Simulation summary

We ran r²SCAN on pyrochlore Hf₂Gd₂O₇ (remark: without LO-TO splitting) and found that its top zone-centre optical mode is 790 cm-1. As measured, Hf2Gd2O7 (Fd-3m) has a highest zone-centre phonon of 767 cm⁻¹ (powder, Raman).
We ran PBE0 on Ti₂ScLiO₆ (space group R-3) (remark: without LO-TO splitting) and found that its top zone-centre optical mode is 715 cm-1.
When WSi₂O₆ (space group C2/c) is calculated with r2SCAN+U (remark: without LO-TO splitting), the top zone-centre optical mode is 1126 cm-1.
When trirutile Ta₂CoO₆ is calculated with r2SCAN+U (remark: without LO-TO splitting), the top zone-centre optical mode is 888 cm-1.
When WUO₆ (space group P1) is calculated with r2SCAN+U (remark: without LO-TO splitting), the top zone-centre optical mode is 994 cm-1.
We ran r2SCANh on Li2Sn2TeSe2 (space group R-3m) (remark: without LO-TO splitting) and found that its top zone-centre optical mode is 313 cm-1.
When InSb₂S₄Cl (space group C2/m) is calculated with r2SCAN+rVV10 (remark: without LO-TO splitting), the top zone-centre optical mode is 326 cm-1.
We ran HSE on TeSeO₄ (space group C2) (remark: without LO-TO splitting) and found that its top zone-centre optical mode is 838 cm-1.
When HfLaO₂N (space group Pnma) is calculated with r²SCAN (remark: without LO-TO splitting), the top zone-centre optical mode is 788 cm-1.
We ran GGA-PBEsol on AlGa₃La₂N₆ (space group P1) (remark: without LO-TO splitting) and found that its top zone-centre optical mode is 708 cm-1.
We ran r²SCAN on MgKPO₄ (space group P2₁) (remark: without LO-TO splitting) and found that its top zone-centre optical mode is 1127 cm-1.
We ran r2SCANh on PbBiZrNbO7 (space group P41) (remark: without LO-TO splitting) and found that its top zone-centre optical mode is 848 cm-1.
We ran r2SCAN+U on AlCrO₄H₂ (space group Pm) (remark: without LO-TO splitting) and found that its top zone-centre optical mode is 2644 cm-1.
When hexagonal Gd2O3 (space group P-3m1) is calculated with r²SCAN (remark: without LO-TO splitting), the top zone-centre optical mode is 475 cm-1. Experimentally, Gd2O3 (Ia-3) has a highest zone-centre phonon of 569 cm⁻¹ (powder, Raman).
We ran r2SCANh on beta-MoZnO₄ (remark: without LO-TO splitting) and found that its top zone-centre optical mode is 905 cm-1. As measured, it has a highest zone-centre phonon of 878 cm⁻¹ (powder, FT-Raman).
We ran r2SCANh on GaHg₂RbO₄ (space group P4₂/n) (remark: without LO-TO splitting) and found that its top zone-centre optical mode is 835 cm-1.
When NbTiCrO₆ (space group P-42₁m) is calculated with PBEsol+U (remark: without LO-TO splitting), the top zone-centre optical mode is 813 cm-1.
We ran HSE on galena (PbS) (space group Fm-3m) (remark: without LO-TO splitting) and found that its top zone-centre optical mode is 38 cm-1. Experiment gives PbS (Fm-3m) a highest zone-centre phonon of 65.04 cm⁻¹ (300 K, zone-centre TO phonon).
When TiLi₂S₃ (space group C2/m) is calculated with r²SCAN (remark: without LO-TO splitting), the top zone-centre optical mode is 388 cm-1.
When α-quartz SiO₂ (space group P3₂21) is calculated with r²SCAN (remark: without LO-TO splitting), the top zone-centre optical mode is 1163 cm-1. Measurements on it find a highest zone-centre phonon of 1157 cm⁻¹ (1.5 K, infrared reflectivity fit).
When LaZrNbO6 (space group P312) is calculated with PBE0 (remark: without LO-TO splitting), the top zone-centre optical mode is 737 cm-1.
When TaGaSrBaO₆ (space group F-43m) is calculated with PBE0 (remark: without LO-TO splitting), the top zone-centre optical mode is 843 cm-1.
We ran HSE on Ti₄La₂PbO₁₂ (space group Amm2) (remark: without LO-TO splitting) and found that its top zone-centre optical mode is 849 cm-1.
When ZnMgBaS₃ (space group Pmn2₁) is calculated with r²SCAN (remark: without LO-TO splitting), the top zone-centre optical mode is 379 cm-1.